Calculated properties

With DFT-r2SCAN, we obtain for ordered Hg0.5Zn0.5O in R3m a calculated band gap of 0.00 eV. Calculations on Ni3Cu3Sn2 in P-6m2 (shear strain of +4.5% between the [11-20] and [1-100] directions) with DFT-PBE yield a calculated band gap of 0.00 eV. As measured, SiO2 (phase not stated) has a band gap of 9.0 eV (indirect). Calculations on SiO2 in C2 with HSE06@PBE yield a calculated band gap of 7.54 eV. Experimentally, CdTe (F-43m) has a band gap of 1.4 eV (p-type electrode). With PBE0, we obtain for zinc-blende CdTe a calculated band gap of 2.31 eV. With WC, we obtain for In6GaSbAs6 in R3m (at 1.5 GPa) a calculated band gap of 0.00 eV. With DFT-PBE, we obtain for ordered Hf0.5Zr0.5O2 in R-3m a calculated band gap of 3.45 eV. With MS2, we obtain for PbZrO3 in Pm-3m (in the PbTiO3 lattice) a calculated band gap of 2.41 eV. In experiments on GeTe (R3m), the band gap is 0.6 eV (distorted rock salt). With PBE0, we obtain for alpha-GeTe a calculated band gap of 1.15 eV.